DFT results

When a (100)-oriented YCu4As2 surface (space group P4_2/mnm) (11.0-Å-thick slab) is calculated with DFT (PBEsol), the theoretical energy band gap is 0.0 eV.
When AgIn2AsSe2 (space group I-4m2) is calculated with HISS+SOC, the theoretical energy band gap is 0.8 eV.
We ran hybrid DFT (HSE06) on a (11-20)-oriented film of KBaBi (thickness: approx. 12 Å) and found that its theoretical energy band gap is 0.2 eV.
We ran vdW-DF-cx on a (001)-oriented Nb3MoRu surface (space group Cmcm) (9.0-Å-thick slab) and found that its theoretical energy band gap is 0.0 eV.
When RuPd2NiGe2 (space group P42/nmc) is calculated with hybrid DFT (HSE06), the theoretical energy band gap is 0.0 eV.
When Nb5TiC6 (space group C2/m) is calculated with hybrid DFT (HSE06), the theoretical energy band gap is 0.0 eV.
When a (110)-oriented Co2NiCu2 surface (space group I4mm) (6.9-Å-thick slab) is calculated with hybrid DFT (HSE06), the theoretical energy band gap is 0.0 eV.
We ran mBEEF on MgYAuCu (space group F-43m) and found that its theoretical energy band gap is 0.0 eV.
When a (110)-oriented MgAgCl3 surface (space group P2_1/m) (13.1-Å-thick slab) is calculated with HISS, the theoretical energy band gap is 4.8 eV.
When a (010)-oriented GaAl2Sb3 surface (space group Cc) (19.5-Å-thick slab) is calculated with HISS+SOC, the theoretical energy band gap is 1.2 eV.
We ran hybrid DFT (HSE06) on ScTa2Ru (space group Immm) and found that its theoretical energy band gap is 0.0 eV.
When the (100) surface of CsSbF4 (space group C2) (15.1 Å film) is calculated with DFT (PBEsol), the theoretical energy band gap is 4.3 eV.
When the (100) surface of GaAl2N3 (space group C2/m) (6.2 Å film) is calculated with hybrid DFT (HSE06), the theoretical energy band gap is 2.8 eV. When GaAl2N3 (alloy, P63mc) is measured, the band gap is 4.87 eV (film, optical transmittance and reflectance).
When a (11-20)-oriented TiWP2 surface (space group P-3m1) (11.2-Å-thick slab) is calculated with DFT (PBEsol), the theoretical energy band gap is 0.0 eV.
We ran BEEF-vdW on Hf5ZrCoIn2 (space group Amm2) and found that its theoretical energy band gap is 0.0 eV.
We ran DFT-LDA on Ba3Rh3CuIr2Sn6 (space group F222) and found that its theoretical energy band gap is 0.0 eV.
We ran DFT (r2SCAN) on the (110) surface of TaRuFeAl (space group F-43m) (8.5 Å film) and found that its theoretical energy band gap is 0.0 eV.
We ran hybrid DFT (HSE06) on a (11-20)-oriented CdCo2F6 surface (space group P-31m) (10.3-Å-thick slab) and found that its theoretical energy band gap is 3.9 eV.
When a (100)-oriented film of CaAu2In2 (roughly 9 angstroms thick, using the ordered phase's crystallographic axes, outermost indium atoms replaced by silicon) is calculated with DFT (PBEsol), the theoretical energy band gap is 0.0 eV.
We ran DFT (r2SCAN) on Nb8V2Mo (space group C2/m) and found that its theoretical energy band gap is 0.0 eV.
When a (0001)-oriented film of VSn2 (thickness: approx. 7 Å) is calculated with HSE12s, the theoretical energy band gap is 0.0 eV.
We ran hybrid DFT (HSE06) on a free-standing 2D crystal of CoSb2O3Br2 (space group P-1) (1 monolayer) (remark: not the ground state) and found that its theoretical energy band gap is 3.5 eV.
We ran DFT (PBEsol) on a (010)-oriented ordered Hg0.5Zn0.5S surface (space group Pna2_1) (7.9-Å-thick slab) and found that its theoretical energy band gap is 1.6 eV.
When a sheet of HfS3 is calculated with hybrid DFT (HSE06), the theoretical energy band gap is 1.8 eV.
When Co2Ni2IrAl5 (space group C2/m) is calculated with WC, the theoretical energy band gap is 0.0 eV.
We ran WC+SOC on HfTe (space group P-6m2) and found that its theoretical energy band gap is 0.0 eV.
We ran HSE06+D3(BJ) on ZrW2MoSe8 (space group Pmm2) and found that its theoretical energy band gap is 0.0 eV.
When a (100)-oriented Ti2Si surface (space group I4/mcm) (9.1-Å-thick slab) is calculated with HSE12s, the theoretical energy band gap is 0.0 eV.
When Pb6S5Te (space group P2/m) is calculated with HSEsol+SOC (remark: doubtful: the gap is so narrow that the bands may be crossed or inverted), the theoretical energy band gap is 0.1 eV.
When a (111)-oriented Sc6Ga2N surface (space group Fm-3m) (15.0-Å-thick slab) is calculated with DFT (PBEsol), the theoretical energy band gap is 0.0 eV.
We ran hybrid DFT (HSE06) on a (100)-oriented strontium lanthanum gallate surface (space group I4mm) (7.7-Å-thick slab) and found that its theoretical energy band gap is 4.1 eV.
We ran HSE06+D3(BJ) on ordered WS1.4Se0.6 (space group Cm) and found that its theoretical energy band gap is 1.5 eV. Experiment gives WS1.4Se0.6 (alloy, P63/mmc) an optical gap of 1.81 eV (1 layer, micro-photoluminescence peak).